Simulation summary

Task: estimate the hybrid DFT (HSE06) result for hexagonal WC in P-6m2 (+3% uniaxial strain along [11-20]).
Answer: calculated band-gap energy 0.00 eV
In experiments on unstrained WC (P-6m2), the band gap is 0 eV (a metal, no gap).

Q: What does DFT (PBEsol) give for AuIn3Sb2Te2 in P-4m2, No. 115?
A: The G_VRH is 17.18 GPa, the VRH-averaged elastic modulus E is 45.83 GPa, the elastic stiffness c11 is 73.34 GPa, the elastic stiffness c12 is 26.15 GPa, the elastic stiffness c13 is 38.77 GPa and the elastic stiffness c33 is 60.13 GPa.

Task: estimate the rev-vdW-DF2 result for 2H-NbSe2 in P63/mmc, No. 194 (remark: doubtful: a label or description may not fit the structure that was computed).
Answer: elastic stiffness c33 51.22 GPa and elastic stiffness c44 6.24 GPa
Measurements on it find a C33 of 67 GPa and a C44 of 19 GPa.

Q: What does HISS give for VWO4 in Pmn21, No. 31 (remark: doubtful: it relaxed to a cell whose proportions differ from the given one's by over 8%)?
A: The highest spin magnetic moment among all atomic sites is 1.628 Bohr magnetons.

Q: What does DFT (LDA) give for Ge2H12B2N2 in P21/c, No. 14 (at a pressure of 3 GPa)?
A: The electron band mass is 0.56 m0.

Task: estimate the hybrid DFT (HSE06) result for Nb2RuTi3 in P63/mmc (remark: without LO-TO splitting).
Answer: highest optical phonon frequency at Γ 402 cm⁻¹

Task: estimate the non-SCC DFTB (tight binding) result for coesite (SiO2) in C2/c (-0.8% biaxial strain in the (010) plane).
Answer: atomic volume 10.9 Å³ per atom
In the lab, unstrained SiO2 (C2/c) shows a volume of 11.38 Å³/atom (diffraction).

Q: What does DFT (r2SCAN) give for RhB in P63/mmc?
A: The lowest Γ-point phonon frequency excluding acoustic modes (imaginary reported as negative) is 210.1 cm⁻¹.

Q: What does DFT (r2SCAN) give for RbKHgSb in F-43m, No. 216?
A: The formation enthalpy is -0.34 eV per atom.

Q: What does r2SCAN+SOC give for BaSr4Ca in Amm2, No. 38 (remark: doubtful: it includes the strain energy of another functional's geometry)?
A: The formation enthalpy is 0.02 eV per atom.

Task: estimate the rev-vdW-DF2 result for ZrTe5 in Cmcm, No. 63 (-1% (001) biaxial strain).
Answer: calculated band-gap energy 0.00 eV
Experiment gives unstrained ZrTe5 (orthorhombic Cmcm) a band gap of 0.01 eV (single crystal, 2 K, magneto-optical transmission).

Q: What does vdW-DF2 give for ZnScBi in P4/nmm?
A: The lowest Γ-point phonon frequency excluding acoustic modes (imaginary reported as negative) is 52.85 cm⁻¹.

Q: What does HSE06+D3 give for SO2 in Aea2, No. 41 (at a pressure of 6 GPa)?
A: The maximum distance from S to its first-shell neighbors is 1.423 Å and the change in cell volume is -27.32 %.

Task: estimate the EAM (force field) result for TiCu2Al in P4/mmm, No. 123 (remark: doubtful: it relaxed to a cell whose proportions differ from the given one's by over 8%).
Answer: G_VRH 28.34 GPa, VRH-averaged elastic modulus E 75.59 GPa, elastic stiffness c11 138.9 GPa, elastic stiffness c12 49.57 GPa, elastic stiffness c13 73.36 GPa and elastic stiffness c33 69.99 GPa

Q: What does DFT (LDA) give for tau-MnAl in P4/mmm?
A: The near-Fermi-level density of states (DOS, window half-width ≈ 0.2 eV) is 0.602 states/eV per atom, the average electron speed at the Fermi level is 4.470 10⁵ m/s, the spin polarization around the Fermi energy is -35.13 % and the highest spin magnetic moment among all atomic sites is 2.336 Bohr magnetons.
Measurements on MnAl (τ, P4/mmm) find an ordered moment of 1.94 μB (for Mn).

Task: estimate the hybrid DFT (HSE06) result for ScInGaNiO6 in R3, No. 146.
Answer: calculated band-gap energy 0.00 eV

Q: What does DFT (r2SCAN) give for Mn6O in P-31m (-2.25% uniaxial strain along [11-20])?
A: The atomic volume is 9.9 Å³ per atom.

Q: What does DFT (PBEsol) give for Co2MnPd in P4/nmm, No. 129?
A: The lowest Γ-point phonon frequency excluding acoustic modes (imaginary reported as negative) is 93.17 cm⁻¹.

Q: What does SevenNet-0 (machine-learned potential) give for Mg7S3Te4 in R3m?
A: The formation enthalpy is -1.07 eV per atom.

Q: What does r2SCAN-L give for Zr3Nb3Ir2 in Pmm2, No. 25 (constrained to the Ti3Nb3Ir2 lattice)?
A: The near-Fermi-level density of states (DOS, window half-width ≈ 0.2 eV) is 0.749 states/eV per atom.

Task: estimate the hybrid DFT (HSE06) result for spinel Ni2GeO4 ([110] axis strained uniaxially by -1.5%).
Answer: net magnetic moment μ 0.57 Bohr magnetons per atom

Q: What does DFT (r2SCAN) give for HfPdAg in I4mm, No. 107 ([110] axis strained uniaxially by -1%)?
A: The near-Fermi-level density of states (DOS, window half-width ≈ 0.2 eV) is 0.343 states/eV per atom, the average electron speed at the Fermi level is 5.646 10⁵ m/s, the E_strain is 1.348 meV per atom and the uniaxial tensile stress (negative in compression) is -2.386 GPa.

Task: estimate the MACE-MPA-0 (machine-learned potential) result for PuNi5 in P6/mmm, No. 191 (+1% (0001) biaxial strain).
Answer: atomic volume 13.8 Å³ per atom
When unstrained PuNi5 (P6/mmm) is measured, the volume is 13.62 Å³/atom (diffraction).

Task: estimate the DFT (r2SCAN) result for Ti3Ni4Ge4 in Immm (at 6 GPa) (remark: doubtful: the average over energy may be far from the value at the Fermi level itself, and can even change the other way).
Answer: near-Fermi-level density of states (DOS, window half-width ≈ 0.4 eV) 0.524 states/eV per atom